Computed values

Crystal  Symmetry  Case  Functional  Result  expt.
SiGe  No. 187  at a pressure of 3 GPa  M06-SX  calculated smallest direct gap 1.325 eV  -
Mg7CdO8  Pmmm  -  DFT-HSE06  calculated smallest direct gap 5.224 eV  -
InAl2P3  No. 119  (001) biaxial strain, ε = +1%  DFT-PBEsol  calculated smallest direct gap 1.661 eV  -
GeSb2Te4  R3m  +3% uniaxial strain along [11-20]  CAM-B3LYP  calculated smallest direct gap 2.029 eV  -
rutile GeO2  -  +3% shear, axes [001] and [110]  DFT-HSE06  calculated smallest direct gap 3.813 eV; energy relative to the unstrained cell 4.122 meV/atom; shear stress 4.749 GPa  unstrained GeO2 (rutile, P42/mnm): band gap = 4.68 eV (10 K, optical absorption)
MgBiSbF12  P1  +3% biaxial strain in the (001) plane  HSE12  calculated smallest direct gap 5.614 eV  -
NaBi2TaO6  No. 146  -  DFT-PBEsol  calculated smallest direct gap 3.207 eV  -
BiSb3S4Te2  No. 8  uniaxially strained by +1% along [010]  HISS  calculated smallest direct gap 1.057 eV  -